{"compound": "ZnO", "space_group": "R3m, no. 160", "lab value": "ZnO (P63mc): density 5.6 g/cm³ (pigment)", "method": "DFT-HSE06", "lattice constant a [Å]": 3.243, "lattice constant c [Å]": 23.59, "density [g/cm³]": 5.660, "mean distance to the nearest neighbour [Å]": 1.978, "shortest distance between two atoms [Å]": 1.977}
{"compound": "Hf₅Ta₂C₇", "space_group": "C2/m, no. 12", "system": "boron substituting for carbon (site 4 of 4), 1-in-21 replacement", "method": "DFT-r2SCAN", "lattice constant a [Å]": 5.621, "lattice constant b [Å]": 3.243, "lattice constant c [Å]": 18.68, "mean distance from the doped site to its 6 nearest neighbours [Å]": 2.328, "change in volume per atom [%]": 0.467}
{"compound": "ScMoB₂", "space_group": "Amm2, no. 38", "method": "DFT-r2SCAN", "lattice constant a [Å]": 3.106, "lattice constant b [Å]": 3.257, "lattice constant c [Å]": 9.022}
{"compound": "InS", "space_group": "Pnnm, no. 58", "system": "iron substituting for sulfur, 1-in-16 replacement", "method": "DFT-HSE06", "lattice constant a [Å]": 5.020, "lattice constant b [Å]": 10.41, "lattice constant c [Å]": 3.980, "mean distance from the doped site to its 3 nearest neighbours [Å]": 2.566, "change in volume per atom [%]": 1.790}
{"compound": "ScTiPd6", "space_group": "P4/mmm", "system": "Au substituting for Pd (next to 8 Pd and 4 Ti), 1 in 24", "method": "DFT-r2SCAN", "lattice constant a [Å]": 3.946, "lattice constant c [Å]": 7.847, "mean distance from the doped site to its 12 nearest neighbours [Å]": 2.780, "change in volume per atom [%]": 0.491}
{"compound": "CoNi₄Si₁₀", "space_group": "I4/m, no. 87", "method": "DFT-r2SCAN", "lattice constant a [Å]": 8.453, "lattice constant c [Å]": 5.358, "density [g/cm³]": 4.984, "mean distance to the nearest neighbour [Å]": 2.306, "shortest distance between two atoms [Å]": 2.303}
{"compound": "Sc₃CuZn₃Si₂", "space_group": "P31m, no. 157", "method": "DFT-r2SCAN", "lattice constant a [Å]": 6.439, "lattice constant c [Å]": 4.048}
{"compound": "In₂GaP₂As", "space_group": "Cm, no. 8", "system": "silicon substituting for phosphorus (site 2 of 4), 1-in-12 replacement", "method": "DFT-r2SCAN", "lattice constant a [Å]": 18.02, "lattice constant b [Å]": 4.102, "lattice constant c [Å]": 8.259, "mean distance from the doped site to its 4 nearest neighbours [Å]": 2.535, "change in volume per atom [%]": 0.369}
{"compound": "monoclinic Gd2O3", "space_group": "C2/m", "system": "La substituting for Gd (site 2 of 3), 1 in 12", "method": "DFT-PBEsol", "lattice constant a [Å]": 14.03, "lattice constant b [Å]": 3.564, "lattice constant c [Å]": 8.738, "mean distance from the doped site to its 7 nearest neighbours [Å]": 2.457, "change in volume per atom [%]": 1.373}
{"compound": "Rb₂AgCuBr₄Cl₂", "space_group": "I4/mmm, no. 139", "system": "sulfur substituting for chlorine, 1-in-8 replacement", "method": "DFT-PBEsol", "lattice constant a [Å]": 7.386, "lattice constant c [Å]": 9.888, "mean distance from the doped site to its 2 nearest neighbours [Å]": 2.334, "change in volume per atom [%]": -1.236}
{"compound": "CuSbTe", "space_group": "P2₁3, no. 198", "system": "iodine substituting for tellurium, 1-in-8 replacement", "method": "DFT-r2SCAN", "lattice constant a [Å]": 6.571, "mean distance from the doped site to its 4 nearest neighbours [Å]": 2.903, "change in volume per atom [%]": 1.006}
{"compound": "Pt2Te3", "space_group": "R-3m", "system": "Ni substituting for Pt (next to 6 Te), 1 in 16", "method": "DFT-r2SCAN", "lattice constant a [Å]": 4.011, "lattice constant c [Å]": 53.07, "mean distance from the doped site to its 6 nearest neighbours [Å]": 2.621, "change in volume per atom [%]": -0.608}
{"compound": "PdCoO₂ delafossite", "system": "yttrium substituting for palladium, 1-in-7 replacement", "method": "DFT-r2SCAN", "lattice constant a [Å]": 2.845, "lattice constant c [Å]": 18.05, "mean distance from the doped site to its 2 nearest neighbours [Å]": 2.145, "change in volume per atom [%]": 3.116}
{"compound": "ZrTi₂NiSi₄", "space_group": "Pm, no. 6", "system": "tungsten substituting for titanium (4-fold site), 25% W substitution", "method": "DFT-r2SCAN", "lattice constant a [Å]": 5.039, "lattice constant b [Å]": 3.681, "lattice constant c [Å]": 6.432, "mean distance from the doped site to its 4 nearest neighbours [Å]": 2.611, "change in volume per atom [%]": -0.430}
{"compound": "D03 Fe3Ga", "space_group": "Fm-3m", "system": "Sn substituting for Ga, 25% Sn", "method": "DFT-r2SCAN", "lattice constant a [Å]": 5.856, "mean distance from the doped site to its 8 nearest neighbours [Å]": 2.604, "change in volume per atom [%]": 3.217}
{"compound": "V₃Ni₅", "space_group": "Pbam, no. 55", "system": "iron substituting for vanadium (next to 8 Ni and 4 V), 1-in-12 replacement", "method": "DFT-r2SCAN", "lattice constant a [Å]": 5.070, "lattice constant b [Å]": 10.13, "lattice constant c [Å]": 3.472, "mean distance from the doped site to its 12 nearest neighbours [Å]": 2.484, "change in volume per atom [%]": -1.018}
{"compound": "La3Au4Sn2", "space_group": "C2/m", "method": "DFT-r2SCAN", "lattice constant a [Å]": 11.45, "lattice constant b [Å]": 4.725, "lattice constant c [Å]": 9.213, "density [g/cm³]": 10.44, "mean distance to the nearest neighbour [Å]": 2.919, "β of the conventional cell [°]": 113.0}
{"compound": "ScIn₂GaO₆", "space_group": "Cm, no. 8", "method": "DFT-r2SCAN", "lattice constant a [Å]": 11.57, "lattice constant b [Å]": 3.193, "lattice constant c [Å]": 6.864}
{"compound": "beta-TeI", "system": "antimony substituting for tellurium (5-fold site), 1-in-12 replacement", "method": "r²SCAN+D3(BJ)", "lattice constant a [Å]": 15.66, "lattice constant b [Å]": 4.214, "lattice constant c [Å]": 12.25, "mean distance from the doped site to its 5 nearest neighbours [Å]": 3.122, "change in volume per atom [%]": -0.297}
{"compound": "LaAl2Ge2", "system": "(11-20) film, about 8 Å thick", "method": "DFT-PBEsol", "lattice constant a [Å]": 6.935, "lattice constant b [Å]": 7.431, "mean distance to the nearest neighbour [Å]": 2.634, "height between the outermost atoms [Å]": 6.749}
{"compound": "HgP₂", "space_group": "Cm, no. 8", "method": "r²SCAN+D3(BJ)", "lattice constant a [Å]": 5.644, "lattice constant b [Å]": 3.260, "lattice constant c [Å]": 7.618}
{"compound": "ScPtAu", "space_group": "I4mm, no. 107", "method": "DFT-r2SCAN", "lattice constant a [Å]": 3.473, "lattice constant c [Å]": 8.793}
{"compound": "Ag₂AuIn", "space_group": "P3m1, no. 156", "method": "DFT-r2SCAN", "lattice constant a [Å]": 3.035, "lattice constant c [Å]": 9.445, "density [g/cm³]": 11.62, "mean distance to the nearest neighbour [Å]": 2.904, "shortest distance between two atoms [Å]": 2.872}
{"compound": "Cs2CdI4", "space_group": "P21/m", "lab value": "a = 7.827, b = 8.397, c = 11.05 Å (diffraction, on the paper's own axes)", "method": "DFT-HSE06", "lattice constant a [Å]": 8.294, "lattice constant b [Å]": 8.584, "lattice constant c [Å]": 11.03}
{"compound": "Ca2PtPd3Si4", "space_group": "C222", "system": "Al substituting for Si (site 3 of 3), 1 in 12", "method": "DFT-r2SCAN", "lattice constant a [Å]": 5.851, "lattice constant b [Å]": 5.888, "lattice constant c [Å]": 10.16, "mean distance from the doped site to its 5 nearest neighbours [Å]": 2.517, "change in volume per atom [%]": 0.689}
{"compound": "Y₂Cu₂Ga", "space_group": "C2/m, no. 12", "method": "DFT-r2SCAN", "lattice constant a [Å]": 6.872, "lattice constant b [Å]": 8.574, "lattice constant c [Å]": 4.183}
{"compound": "In₈PoS₇Se₄", "space_group": "Cm, no. 8", "system": "closely spaced impurity pair", "method": "DFT-HSE06", "lattice constant a [Å]": 15.10, "lattice constant b [Å]": 15.04, "lattice constant c [Å]": 13.91, "shortest distance between the two Po atoms [Å]": 3.460}
{"compound": "Y₆BiSe₅", "space_group": "C2/m, no. 12", "system": "chlorine substituting for selenium (site 2 of 3), 1-in-15 replacement", "method": "DFT-r2SCAN", "lattice constant a [Å]": 7.162, "lattice constant b [Å]": 12.43, "lattice constant c [Å]": 7.214, "mean distance from the doped site to its 6 nearest neighbours [Å]": 3.127, "change in volume per atom [%]": 0.225}
{"compound": "Pt4Pd5Zn", "space_group": "Pmmm", "method": "DFT-r2SCAN", "lattice constant a [Å]": 2.777, "lattice constant b [Å]": 3.854, "lattice constant c [Å]": 13.91, "density [g/cm³]": 15.37, "mean distance to the nearest neighbour [Å]": 2.734, "shortest distance between two atoms [Å]": 2.675}
{"compound": "BaSr2SnN", "space_group": "P2/m", "system": "Eu substituting for Ba, 1 in 6", "method": "DFT-PBEsol", "lattice constant a [Å]": 5.220, "lattice constant b [Å]": 5.222, "lattice constant c [Å]": 5.238, "mean distance from the doped site to its 2 nearest neighbours [Å]": 2.270, "change in volume per atom [%]": -1.574}
{"compound": "LaCo₂Zn₅", "space_group": "Immm, no. 71", "method": "DFT-r2SCAN", "lattice constant a [Å]": 3.912, "lattice constant b [Å]": 7.206, "lattice constant c [Å]": 9.113, "density [g/cm³]": 7.545, "mean distance to the nearest neighbour [Å]": 2.459, "shortest distance between two atoms [Å]": 2.363}
{"compound": "YNi₂Al₂", "space_group": "I4/mmm, no. 139", "method": "DFT-r2SCAN", "lattice constant a [Å]": 4.053, "lattice constant c [Å]": 19.77}